crystal	symmetry	case	theory	remark	calculated Eg [eV]	experimental value
wurtzite ZnTe	P63mc	(11-20) surface, 10.9 Å film	HSE06	-	2.69	ZnTe (P63mc): optical gap 3.13 eV (nanostructure, 1.5 nm, (11-20) face, UV-Vis absorption)
CaMg5W2O12	P-1	-	PBEsol	-	2.75	-
Hf4ZrN5	Immm	(010) surface, 9.0 Å film	PBEsol	-	0.00	-
hexagonal GaTe	P63/mmc	-	rev-vdW-DF2	doubtful: the gap is so narrow that the bands may be crossed or inverted	0.03	GaTe (P63/mmc): smallest direct gap 1.45 eV (film, optical transmission)
AsIn6P2Sb3	P31m	-	PBE	-	0.00	-
Cl4Hf	P2/c	-	PBE0@PBE	-	6.20	-
AlAs3Ga2In3P3(010) surface	Cm	18.3 Å thin film	HSE06@PBE	-	1.42	-
C2GeSi2Sn(100) surface	I-4m2	3.5 Å thin film	r2SCAN	-	0.48	-